Computed values

BiRh$_{2}$SbS$_{2}$ (P2$_{1}$, #4), 2 + 2 superlattice by r2SCANh -> calculated band-gap energy 1.20 eV
GaPtLaN (P4/nmm, #129) by hybrid DFT (HSE06) -> calculated band-gap energy 0.00 eV
NaFeF3 (Cmcm) by r2SCAN-L -> net spin moment 0.80 Bohr magnetons per atom
BaTiO3 (Amm2) by DFT (PBEsol) (remark: doubtful) -> hole effective mass m$_{h}$* harmonically averaged over directions 1.197 m0
GaY$_{3}$N (Pm$\bar{3}$m, #221) by DFT (r2SCAN) -> atomic volume 21.3 A^3/atom
wurtzite GaN (P63mc) by DFT (r2SCAN) -> compression modulus 194 GPa; vs experimental value: bulk modulus 207 GPa (wurtzite, single crystal, X-ray diffraction)
boron monoselenide, sheet, two layers, turned 180°, Se over a hollow by r2SCAN+rVV10 -> VBM depth below vacuum 5.62 eV
RhZr$_{2}$ (I4/mmm, #139) by DFT (PBEsol) -> D(E) averaged from about 0.4 eV below to about 0.4 eV above E$_{F}$ 0.809 states/eV per atom
Cu$_{2}$BeSiSe$_{4}$ (Amm2, #38) by AM05 (remark: doubtful: it includes the strain energy of another functional's geometry) -> ΔH$_{f}$ -0.34 eV per atom
CoScBC (Pmm2, #25), 3 + 3 superlattice by MACE-MPA-0 (machine-learned potential) -> atomic volume 11.0 A^3/atom
InCoMn$_{2}$ (F$\bar{4}$3m, #216) by DFT (r2SCAN) (remark: not the ground state) -> crystal density 8.018 g/cm3, nearest-neighbor distance averaged over all atoms 2.672 Å, lattice parameter a 6.171 Å, mean separation ⟨d⟩ between indium and its 8 closest neighbors 2.672 Å; vs experimental value: a = 6.142 Å (polycrystal, powder XRD)
half-Heusler PtYbSb by HISS -> calculated band-gap energy 0.00 eV
Mo$_{3}$Ta (Immm, #71) by DFT (PBEsol) -> D(E) averaged from about 0.4 eV below to about 0.4 eV above E$_{F}$ 0.507 states/eV per atom
K$_{6}$OSe$_{2}$ (P$\bar{3}$m1, #164) by optB88-vdW -> average electron effective mass 0.30 m0
Ni$_{4}$ZrMg (F$\bar{4}$3m, #216) by rVV10 -> atomic volume 13.7 A^3/atom
Cu$_{2}$RbCl$_{2}$I (P2$_{1}$/m, #11) by hybrid DFT (HSE06) -> calculated band-gap energy 3.48 eV
bismuth orthoniobate (Cmc2$_{1}$, #36) by SevenNet-l3i5 (machine-learned potential) -> ΔH$_{f}$ -2.04 eV per atom
Mo6MgCd (P-4m2), 2 + 2 superlattice by hybrid DFT (HSE06) -> ΔH$_{f}$ 0.38 eV per atom
Nb$_{3}$Hf$_{3}$Si$_{2}$ (R$\bar{3}$, #148), 2 + 2 superlattice by MACE-MPA-0 (machine-learned potential) -> VRH shear modulus G 79.16 GPa, Hill Young's modulus E$_{H}$ 204.3 GPa, isotropic Poisson ratio (VRH) 0.290, longitudinal sound speed in the polycrystalline material 5.118 km s⁻¹, polycrystalline transverse sound velocity 2.781 km s⁻¹, Debye temperature Θ$_{D}$ from the average sound velocity 354.8 K
LaZrScSi (C2/m), 2 + 2 superlattice by DFT (r2SCAN) -> ΔH$_{f}$ -0.47 eV per atom
HfFeIrAl (F-43m) by PET-OMat-S (machine-learned potential) -> ΔH$_{f}$ -0.73 eV per atom
Bi$_{2}$Au$_{2}$CaSr (P3m1, #156), 1 + 1 superlattice by SevenNet-0 (machine-learned potential) -> ΔH$_{f}$ -0.72 eV per atom
Ti2AgAu (Pmm2), 1 + 1 superlattice by EAM (force field) -> VRH shear modulus G 30.01 GPa, Hill Young's modulus E$_{H}$ 83.21 GPa, maximum zone-centre phonon frequency ω$_{max}$ of the modelled cell 232.6 1/cm, isotropic Poisson ratio (VRH) 0.386, longitudinal sound speed in the polycrystalline material 4.161 km s⁻¹, polycrystalline transverse sound velocity 1.792 km s⁻¹
SnCuNiCo (Amm2, #38), 1 + 1 superlattice by DFT (r2SCAN) -> net spin moment 0.41 Bohr magnetons per atom